Calculated properties

G0W0 from r2SCAN predicts that lithium aluminate [P-3m1] has a least direct gap by G0W0 from r2SCAN of 9.88 eV and an excess of the least direct gap over the band gap by G0W0 from r2SCAN of 0.00 eV. PBEsol predicts that +3% strained Si(111) with a mixed 2:1 CH3/I termination has a grafting energy of -0.0427 eV per site. r2SCAN+rVV10 predicts that BaAgAs [P4/nmm] has a volume of 26.9 Å³/atom. When BaAgAs (P63/mmc) is measured, the volume is 27.32 Å³/atom (diffraction). VASP (PBEsol with hybrid band edges) predicts that 1200 °C-grown Si with 10^19.6/cm³ Ga doping (remark: in holes, at the solubility limit) has a log10 of the doping limit per cm³ of 20.04. r2SCAN gives Br|Ge3Si2|Br at −1.5% strain with 20×10¹² electrons per cm² a Stark shift of the gap of 175 meV and a capacitance-equivalent thickness of 1.59 nm. VASP (PBEsol, Makov-Payne) gives AlGaN:Si (Al content 85%, Si concentration 10^18 cm⁻³, T_growth = 1050 °C, Δμ(N) = −1 eV) (remark: the most electrons that any dose of the donor gives) a log10 of the doping limit per cm³ of 18.94. HSE06 gives tin monosulfide [P2_13] a calculated band gap of 2.23 eV. In experiments on SnS (orthorhombic, Pnma), the band gap is 1.09 eV (300 K, direct). PBE gives the F–Si(O)–S–Si–CCH dimer under +1% strain a strain and crowding energy of 1.13 eV per dimer and an ionisation energy of 4.91 eV. r2SCAN+rVV10 gives CuTcO4 [Cmcm] a formation energy of -1.30 eV/atom. r2SCAN+rVV10 gives ThRh [Pm-3m] a magnetic moment of 0.00 μB/atom. r2SCAN predicts that erbium trialuminide [Pm-3m] has a volume of 18.6 Å³/atom. HSE (25% exact exchange, 33% in cubic BN) defect energies in mass action predicts that BAs with Be impurities at 10^19.67 cm⁻³, grown at 875 °C under conditions corresponding to 0.6 on a scale from anion-poor (0) to anion-rich (1) has a log10 of the holes per cm³ of 19.67, a log10 of the compensating charge per cm³ of 12.62 and a supersaturation of 0.340 eV.